First-principles data

1. monoclinic NbSiC2 in Pm, #6: PET-MAD-S 1.6 (machine-learned potential) bulk modulus 199 GPa
2. rhombohedral GeSb2S4 in R3m, #160, under uniaxial strain of -0.5% in the [0001] direction: DFT (LDA) volume 21.5 Å³/atom
3. trigonal Ga3Te2S in P3m1, #156, ordering with P3m1 symmetry, 33% of pairs unlike: PET-MAD-S 1.6 (machine-learned potential) volume 22.7 Å³/atom
4. tetragonal Fe2CoPd in P4/mmm, #123, applied [100]–[001] shear of +3%: WC density of states within about 0.2 eV of the Fermi level 0.969 states/eV per atom, mean Fermi velocity 3.540 10⁵ m/s, spin polarisation near the Fermi level -62.17 %, largest spin moment on one atom 2.732 μB
5. tiemannite (mercury selenide), in the CdSe lattice: MACE-MPA-0 (machine-learned potential) longitudinal speed of sound in a polycrystal 2.784 km/s, transverse speed of sound in a polycrystal 1.231 km/s, elastic Debye temperature 132.7 K [experimental value: unstrained HgSe (F-43m): Debye temperature = 151 K (from elastic constants, 10 MHz pulse-echo elastic constants)]
6. tetragonal CsPbClBr2 in P4/mmm, #123, under uniaxial strain of -3% in the [100] direction: DFT-r2SCAN calculated band gap 1.87 eV [experimental value: unstrained CsPbClBr2 (alloy, Pnma): band gap = 2.59 eV]
7. Zr5C2N3 in R-3m: DFT-PBE formation energy -1.47 eV/atom
8. tetragonal MgAs2O6 in P-421m, #113: DFT-r2SCAN (remark: doubtful: it includes the strain energy of another functional's geometry) energy relative to the P42/mnm order 82.25 meV/atom
9. cubic Sc2O3 (scandium oxide) in Ia-3, #206, in the Lu2O3 lattice: DFT-PBEsol mean distance from the Sc site to its 6 nearest neighbours 2.211 Å
10. cubic perovskite lead zirconate: DFT-PBEsol shear modulus (Hill average) 85.38 GPa, Young's modulus (Hill average) 219.9 GPa, elastic constant C11 329.4 GPa, elastic constant C12 94.62 GPa, elastic constant C44 68.85 GPa [experimental value: C11 = 180.3 GPa (cubic perovskite, single crystal, paraelectric phase, softened close to the antiferroelectric transition temperature, Brillouin light scattering), C44 = 62.6 GPa (cubic perovskite, single crystal, paraelectric phase, close to the antiferroelectric transition temperature, Brillouin light scattering)]
11. InGa3Al2N6 in P3m1, -1.2% biaxial strain in the (0001) plane: PET-MAD-S 1.6 (machine-learned potential) energy relative to the unstrained cell 4.257 meV/atom, mean in-plane stress, positive in tension -4.918 GPa
12. hexagonal GaN (gallium nitride) in P-6m2, #187: r²SCAN+rVV10 bulk modulus 101 GPa [experimental value: GaN (wurtzite, P63mc): bulk modulus = 210 GPa (300 K, adiabatic, from the measured elastic constants)]
13. tetragonal B2S2Te in I41md, #109, at 4.5 gigapascals: DFT-PBEsol volume 15.5 Å³/atom
14. trigonal CdGe2Cl6 in P-3m1, #164: DFT-PBE (remark: doubtful: it includes the strain energy of another functional's geometry) formation energy -0.91 eV/atom
15. orthorhombic GeSi3O8 in Cmmm, #65, (001) in-plane biaxial strain of -1.5%: HSE06@PBE calculated smallest direct gap 6.138 eV
16. W2MoVS8 in Pmm2, +1.5% biaxial strain in the (010) plane: DFT (LDA) volume 17.0 Å³/atom
17. Ga5Al3Se8 in P3m1: PBEsol+D3(BJ) (remark: doubtful: it includes the strain energy of another functional's geometry) formation energy -0.54 eV/atom
18. 3R-tungsten disulfide, +1.6% [11-20] uniaxial strain, lateral dimensions fixed: PBE+D3(BJ) lowest optical phonon at the zone centre (negative if imaginary) 292.2 cm⁻¹, mean electronic relative permittivity 11.83, long-wavelength refractive index (mean over directions) 3.439 [experimental value: unstrained WS2 (3R, R3m): electronic permittivity = 6.8 (along c, 77 K, derived from reflectance at 0.83 um, liquid-nitrogen temperature); unstrained WS2 (P63/mmc): refractive index = 3.75 (at 1550 nm, in the basal plane, spectroscopic ellipsometry)]
19. SnSi3 in Pmn21: DFT-r2SCAN longest distance from Si to its first shell of neighbours 2.606 Å
20. ideal β-cristobalite silica, at 3 gigapascals: DFT-PBE volume 17.0 Å³/atom [experimental value: SiO2 (Fd-3m) at ambient pressure: volume = 15.04 Å³/atom (diffraction)]
21. trigonal Zn2SeTe in P3m1, #156: Stillinger-Weber (force field) shear modulus (Hill average) 32.74 GPa, Young's modulus (Hill average) 86.18 GPa, elastic constant C11 132.4 GPa, elastic constant C12 63.33 GPa, elastic constant C13 49.16 GPa, elastic constant C33 118.8 GPa
22. monoclinic Sn3GeO8 in P2/m, #10: MACE-MPA-0 (machine-learned potential) volume 11.8 Å³/atom
23. PdH in Fm-3m, +1.6% biaxial strain in the (001) plane: DFT-r2SCAN density 10.24 g/cm³, mean distance to the nearest neighbour 2.001 Å, shortest distance from Pd to its first shell of neighbours 2.001 Å, longest distance from Pd to its first shell of neighbours 2.086 Å, strain normal to the (001) plane -2.565 %
24. TaCo2 in Fd-3m: DFT-PBEsol spin polarisation near the Fermi level -20.52 %, largest spin moment on one atom 0.267 μB
25. orthorhombic Ba2FeVO6 in Pmm2, #25, under uniaxial strain of -0.8% in the [100] direction: MACE-MPA-0 (machine-learned potential) (remark: doubtful: it relaxed to a cell whose proportions differ from the given one's by over 8%) energy relative to the unstrained cell 0.392 meV/atom, uniaxial stress, positive in tension -1.159 GPa
26. tetragonal ScSi2NbO8 in I-4m2, #119, (110) in-plane biaxial strain of -3.6%: DFT-PBEsol volume 10.0 Å³/atom
27. SnSiO4 in Cmmm: WC (remark: without LO-TO splitting) highest zone-center phonon 820 cm-1
28. orthorhombic NiAuSn8 in C222, #21, (100) in-plane biaxial strain of -2.4%: DFT-PBEsol lattice constant a 6.519 Å, lattice constant b 11.15 Å, lattice constant c 6.274 Å, density 8.776 g/cm³, mean distance to the nearest neighbour 2.693 Å, shortest distance from Ni to its first shell of neighbours 2.658 Å
29. tetragonal LaRhGa3 in I4mm, #107: PET-OMat-S (machine-learned potential) elastic constant C44 28.04 GPa, Poisson's ratio (Hill average) 0.364, longitudinal speed of sound in a polycrystal 3.834 km/s, transverse speed of sound in a polycrystal 1.775 km/s, elastic Debye temperature 218.5 K
30. hexagonal GaS (gallium(II) sulfide) in P63mc, #186: PBE+D3(BJ) lattice constant a 3.591 Å, lattice constant c 30.82 Å, density 3.928 g/cm³, mean distance to the nearest neighbour 2.341 Å, shortest distance from Ga to another atom 2.341 Å [experimental value: GaS (hexagonal (lamellar), P63/mmc): density = 3.86 g/cm³]
31. orthorhombic Hf3ZrO8 in Amm2, #38: DFT (LDA) calculated band gap 4.25 eV
32. hexagonal Ag2O in P-3m1, -2% uniaxial strain along [11-20]: DFT-PBE volume 14.6 Å³/atom [experimental value: unstrained Ag2O (Pn-3m): volume = 17.50 Å³/atom (diffraction)]